At the PBEsol level, AuKC$_2$ in P4$_2$/mmc, No. 131 (remark: without LO-TO splitting) shows a maximum zone-center phonon frequency (no LO-TO splitting) of 2012 cm⁻¹. Measurements on AuKC2 (P4/mmm) find a highest zone-centre phonon of 1997 cm⁻¹ (powder, Raman).